PbCdMg2 (Pmm2), biaxially strained by -2% in the (100) plane by GGA-PBE -> calculated band gap 0.00 eV
TaMo3SeTe7, sheet by PBE+D3(BJ) -> calculated band gap 0.00 eV
ZnMn2S3 (Immm) by LDA (remark: not the ground state) -> calculated band gap 0.00 eV
Sn3HfS5Se3 (Pm) by optB88-vdW -> calculated band gap 0.00 eV
Nb4Pb3Ba3S16 (C2/m) by HSE06@PBE -> calculated band gap 2.43 eV
ZrTi2NiSi4 (Pm), +4.5% shear strain between [100] and [010] by r²SCAN -> calculated band gap 0.00 eV
ScGe2SbTe5 (P3m1) by HSEsol -> calculated band gap 0.65 eV
Cd8S2Se3Te3 (Pm) by MS2 -> calculated band gap 0.41 eV
Cu2O (Pn-3m), -0.75% biaxial strain in the (001) plane by GW (G₀W₀@PBE) -> calculated band gap 1.12 eV; vs experimental value: unstrained Cu2O (cuprite, Pn-3m): band gap 2.17 eV
Re2AuNaO8 (I-4) by BLYP -> calculated band gap 1.25 eV
Al2MgS4 (Pnma), (010)-plane biaxial strain: +2.25%, cell clamped out of plane by GGA-PBEsol -> calculated band gap 2.86 eV; vs experimental value: Al2MgS4 (Pnma): optical gap 4.33 eV (at 13 K, by optical absorption, on a single crystal)
Sn3SiO8 (C2/m) by HSE06@PBE -> calculated band gap 3.21 eV
Ti2HfSr3O9 (P4/mmm) by HSE -> calculated band gap 3.21 eV
zinc-blende GaN (F-43m), at 2 GPa by GW (G₀W₀@PBE) -> calculated band gap 2.83 eV; vs experimental value: GaN (cubic, F-43m) at ambient pressure: band gap 3.3 eV
hexagonal-diamond Ge (P63/mmc), -2.25% strain along [11-20], no Poisson relaxation by GFN1-xTB (tight binding) -> calculated band gap 0.00 eV
Al8AsP3Sb4 (R3m), +3% uniaxial deformation along [11-20] by GGA-PBE -> calculated band gap 0.20 eV
Ga4P3As (P-4m2), biaxially strained by -1.6% in the (001) plane by GW (G₀W₀@PBEsol) -> calculated band gap 1.69 eV; vs experimental value: GaP0.75As0.25 (alloy, F-43m): band gap 2.12 eV (300 K, indirect, single-crystal epitaxial film, optical measurement)
ZnMgNa2As2 (P-4m2), (001)-plane biaxial strain: +2%, cell clamped out of plane by LDA -> calculated band gap 0.33 eV
TiAlPbLaO6 (P42/mmc), (001)-plane biaxial strain: -3%, cell clamped out of plane by HSE -> calculated band gap 3.24 eV
β-quartz GeO2 (P6222) by GGA-PBE -> calculated band gap 3.00 eV; vs experimental value: GeO2 (rutile, P42/mnm): band gap 4.68 eV (10 K, optical absorption)
Sb2Se2Te, atomically thin sheet, -1.6% equibiaxial in-plane strain by GGA-PBEsol -> calculated band gap 0.79 eV
Nb4TaC2N3 (P-6m2) by rSCAN -> calculated band gap 0.00 eV
Sn7Ge3Si2 (P3m1), -1.6% uniaxial deformation along [1-100] by HSE03 (remark: doubtful: the step to a band edge, which was taken from another method's bands, may not hold here) -> calculated band gap 0.00 eV
SnPbSeTe (Pmn21), at 3 GPa by rev-vdW-DF2 -> calculated band gap 0.30 eV
Nb2TiVO8 (Cm), -2.4% biaxial strain in the (001) plane, other dimensions held by HSE -> calculated band gap 0.00 eV
AlInZn3O6 (R3m), biaxially strained by -0.5% in the (0001) plane by HSEsol -> calculated band gap 2.97 eV
Ru2MoZrN2 (P4mm) by LDA -> calculated band gap 0.00 eV
In5AlP4As2 (Cm) by PBE+D3(BJ) -> calculated band gap 0.67 eV
Ba2TiSnO6 (P4mm), -0.5% biaxial strain in the (001) plane by HSEsol -> calculated band gap 3.73 eV
SnPbSTe (P21/m) by HSE (remark: doubtful: the step to a band edge, which was taken from another method's bands, may not hold here) -> calculated band gap 0.31 eV
VTa3O10 (Pm), (100)-plane biaxial strain: +1.5%, cell clamped out of plane by r2SCANh -> calculated band gap 2.50 eV
ZnCdTe2 (P-4m2) by HSE06@PBE -> calculated band gap 1.58 eV